## Ti₂Pt₃Ni₃ (Pmmm, No. 47)
DFT-HSE06 results
calculated band gap: 0.00 eV

## SiGe5O12 (Cm), at 6 GPa
MS2 results
calculated band gap: 3.98 eV

## La₂MnZnAs₂S₂ (P4̄m2, No. 115), biaxially strained by +1% in the (100) plane
DFT-PBEsol results
remark: doubtful: the gap is so narrow that the bands may be crossed or inverted
calculated band gap: 0.08 eV

## C₆H₈As₂O₄ (P2₁/c, No. 14)
DFT (LDA) results
calculated band gap: 0.00 eV

## Hf₄Ni₃Zn (P4/mmm, No. 123)
r2SCAN+rVV10 results
calculated band gap: 0.00 eV

## CTe₂ (Pnma, No. 62)
rVV10 results
calculated band gap: 0.48 eV

## Ta₂Au₃ (I4/mmm, No. 139), -1% uniaxial strain parallel to [100]
DFT-PBEsol results
calculated band gap: 0.00 eV

## LaNiGe (P6₃/mmc, No. 194)
DFT-HSE06 results
calculated band gap: 0.00 eV

## TaRuCoCu (Pmmm, No. 47)
DFT-HSE06 results
calculated band gap: 0.00 eV

## C₁₄H₄S₁₂ (P1̄, No. 2), pressurized to 6 GPa
HISS results
calculated band gap: 1.81 eV

## SrCa4MgS6 (C2/m)
DFT-HSE06 results
calculated band gap: 3.53 eV

## MgCdSn₂Sb₄ (I4̄, No. 82)
DFT-PBEsol results
calculated band gap: 0.00 eV

## SiO₂ (Ama2, No. 40), pressurized to 16 GPa
DFT-PBEsol results
calculated band gap: 6.01 eV
experiment: SiO2 (phase not stated) at ambient pressure: band gap 9.0 eV (300 K)

## Sc4Au3Zn (P4/mmm)
DFT-PBEsol results
calculated band gap: 0.00 eV

## AgCdAlTe₃ (Cm, No. 8)
DD-PBE0 results
calculated band gap: 1.02 eV

## ThNF (R3̄m, No. 166)
DFT-HSE06 results
calculated band gap: 3.27 eV
experiment: band gap 3.0 eV (approximate experimental value)

## TeAsI (C2, No. 5)
r2SCAN+D3(BJ) results
calculated band gap: 0.70 eV

## B₃N₂As (R32, No. 155), biaxially strained by -2.25% in the (0001) plane
DFT-HSE06 results
calculated band gap: 1.69 eV

## Cr₂HfZr₂S₈ (C2/m, No. 12)
DFT-HSE06 results
calculated band gap: 0.00 eV

## Pb2ZrTiN4 (P4mm)
DFT (LDA) results
calculated band gap: 0.39 eV

## Y₆GeTe₃Se₂ (C2/m, No. 12)
DFT-HSE06 results
calculated band gap: 0.00 eV

## HfPtS₄ (C2/m, No. 12)
rSCAN results
calculated band gap: 0.76 eV

## Ni₂CuSe₆ (C2/m, No. 12)
mBEEF results
calculated band gap: 0.00 eV

## TiIr₂Ga (I4/mmm, No. 139), -3% uniaxial strain parallel to [001]
DFT-HSE06 results
calculated band gap: 0.00 eV

## IrNi₇ (Fm3̄m, No. 225), -1.5% uniaxial strain parallel to [001]
DFT-r2SCAN results
calculated band gap: 0.00 eV

## Sc₃GaAl₂N₆ (Cm, No. 8), uniaxially strained by +1.6% along [001], zero transverse strain
DFT-HSE06 results
calculated band gap: 3.48 eV

## TbAuCu4 (F-43m), on the lattice of UAuCu4
DFT-HSE06 results
calculated band gap: 0.00 eV

## Ag₂S₃ (R3̄m, No. 166), pressurized to 2.5 GPa
HISS results
calculated band gap: 0.00 eV

## GeC (P3m1, No. 156), -3% biaxial strain parallel to (0001), zero out-of-plane strain
rev-vdW-DF2 results
calculated band gap: 0.00 eV

## GdAgS₂ (R3̄m, No. 166)
ωB97X results
calculated band gap: 7.29 eV

## YLu₂Sc₃Pd₆ (Immm, No. 71), +0.5% uniaxial strain parallel to [001]
HISS results
calculated band gap: 0.00 eV

## Ta3ReS6Se2 (Imm2), +3% biaxial strain in the (010) plane
HISS results
calculated band gap: 0.00 eV